Q: What does M06-2X give for RbAu₃S₂ in P3̄m1?
A: The calculated bandgap energy is 4.88 eV.

Task: estimate the DFT (PBEsol) result for Sr₂AuSb in P4/mmm.
Answer: in-plane ρλ product 60.21 10⁻¹⁶ Ω m², ρλ along the c-axis 13.05 10⁻¹⁶ Ω m², Poisson's ratio (Voigt–Reuss–Hill average) 0.273, longitudinal wave speed cL in a polycrystal 3.218 km/s, isotropic aggregate VS 1.800 km/s and θD from elastic constants 193.6 K

Q: What does WC give for NbAu2 in I4/mmm?
A: The θD from elastic constants is 254.3 K.

Task: estimate the DFT (r2SCAN) result for ordered Zr₀.₅Ti₁.₅Ge in I4mm (remark: without LO-TO splitting).
Answer: highest-frequency Γ mode without LO–TO splitting 322 1/cm

Task: estimate the PET-OMat-S (machine-learned potential) result for Mg₃Y₃PtSi₂ in P6̄2m.
Answer: lowest optical phonon frequency at Γ (imaginary shown as negative) 101.5 1/cm

Q: What does DFT (LDA) give for RuPtP in F4̄3m?
A: The C44 is 60.87 GPa, the Poisson's ratio (Voigt–Reuss–Hill average) is 0.336, the longitudinal wave speed cL in a polycrystal is 5.651 km/s, the isotropic aggregate VS is 2.806 km/s and the θD from elastic constants is 387.9 K.

Q: What does r²SCAN+SOC give for Sc₂ZrZn₃ in P4/mmm?
A: The formation energy is -0.38 eV/atom.

Q: What does HISS give for BaRhAsO6 in P312?
A: The electron effective mass m* is 3.94 m_e.

Task: estimate the DFT (PBEsol) result for Pb5CdS5Se in P3m1 (+2% uniaxial strain along [0001], other dimensions held).
Answer: strain energy 2.714 meV per atom and σ (uniaxial, tension positive) 1.715 GPa

Q: What does DFT (LDA) give for LiPdIn2 in Fm-3m?
A: The DOS within ~0.2 eV of EF is 0.245 states/eV per atom and the avg. Fermi velocity vF is 10.80 10⁵ m/s.

Q: What does DFT (r2SCAN) give for pyrochlore Lu₂V₂O₇?
A: The unit-cell parameter a is 9.899 Å, the crystallographic density Dx is 7.722 g/cc, the mean distance to the closest neighbouring atom is 1.987 Å, the smallest first-neighbour distance of vanadium is 1.929 Å and the longest V bond length in the first coordination shell is 1.929 Å.
When it is measured, a = 9.94 Å (powder XRD).

Task: estimate the DD-r²SCANH result for Li₂HgSnSeTe₃ in Cm (under uniaxial strain of +1.6% in the [010] direction).
Answer: calculated minimum direct band gap 1.370 eV

Task: estimate the HSE06+D3 result for ZrTiS₄Br₄ in C2.
Answer: mean Zr–neighbor distance (8 nearest neighbors) 2.662 Å and mean Ti–neighbor distance (8 nearest neighbors) 2.573 Å

Task: estimate the DFT (PBEsol) result for In₄Al₂P₃Sb₃ in P3m1.
Answer: G_Hill 27.11 GPa, Hill-averaged Young's modulus 70.09 GPa, C11 97.04 GPa, C12 39.00 GPa, C13 31.67 GPa and C33 107.8 GPa

Q: What does DFT (PBEsol) give for niobium diarsenide in C2/m (biaxial ε∥ = +0.5%, (001) plane)?
A: The strain energy is 0.829 meV per atom and the mean in-plane normal stress in the tension-positive convention is 1.492 GPa.

Q: What does DFT (PBEsol) give for CsLiSnCl₆ in P312?
A: The electron effective mass m* is 1.07 m_e.